Computed values

Calculations on Ag2BeGeTe4 in I-4 with HSE06+D3 yield a calculated smallest direct band-gap energy Eg,dir of 1.37 eV, a ρ of 6.18 g/cm³ and a ΔE vs. competing phases of 19 meV atom⁻¹. Calculations on CaAgI₃ in R3̄ with DFT (r2SCAN) yield a calculated smallest direct band-gap energy Eg,dir of 3.31 eV. Calculations on BeZnSnGeP4 in I-4 with hybrid DFT (HSE06) yield a calculated smallest direct band-gap energy Eg,dir of 1.93 eV. Calculations on Cu₂ZnSnSe₂S₂ in Fmm2 with hybrid DFT (HSE06) yield a calculated smallest direct band-gap energy Eg,dir of 0.84 eV. Calculations on Ge₂SiAs in R3̄ with hybrid DFT (HSE06) yield a calculated smallest direct band-gap energy Eg,dir of 1.31 eV. Calculations on Mg₂GeS₄ in Fd3̄m with hybrid DFT (HSE06) yield a calculated smallest direct band-gap energy Eg,dir of 1.27 eV. Calculations on Zr₃WS₈ in P312 with r²SCAN+rVV10 yield a calculated smallest direct band-gap energy Eg,dir of 0.83 eV. Calculations on Tl4Si2Te5Se in C2 with hybrid DFT (HSE06) yield a calculated smallest direct band-gap energy Eg,dir of 1.25 eV. Calculations on NiSiSe in Pca2₁ with hybrid DFT (HSE06) yield a calculated smallest direct band-gap energy Eg,dir of 0.84 eV. With hybrid DFT (HSE06), we obtain for RbRh₅S₈ in C2/m a calculated smallest direct band-gap energy Eg,dir of 1.74 eV. Experimentally, MgSiP2 (I-42d) has a band gap of 2.34 eV (chalcopyrite, UV-vis-NIR transmittance). With hybrid DFT (HSE06), we obtain for chalcopyrite magnesium silicon phosphide a calculated smallest direct band-gap energy Eg,dir of 1.96 eV. Calculations on spinel cadmium aluminate in Fd3̄m with hybrid DFT (HSE06) yield a calculated smallest direct band-gap energy Eg,dir of 4.49 eV. With hybrid DFT (HSE06), we obtain for SiTe₂O₈ in C2 a calculated smallest direct band-gap energy Eg,dir of 3.44 eV, a calculated SOC-corrected band gap of 3.45 eV, a ρ of 5.01 g/cm³ and a ΔE vs. competing phases of 12 meV atom⁻¹. With hybrid DFT (HSE06), we obtain for YAgO₂ in R3̄m a calculated smallest direct band-gap energy Eg,dir of 4.36 eV, a ρ of 5.75 g/cm³ and a ΔE vs. competing phases of -20 meV atom⁻¹. With hybrid DFT (HSE06), we obtain for PbSnTe2 in R3m a calculated smallest direct band-gap energy Eg,dir of 0.83 eV. Calculations on Si₃Se in Cmcm with r²SCANh yield a calculated smallest direct band-gap energy Eg,dir of 0.58 eV, a ρ of 3.00 g/cm³ and a ΔE vs. competing phases of 55 meV atom⁻¹.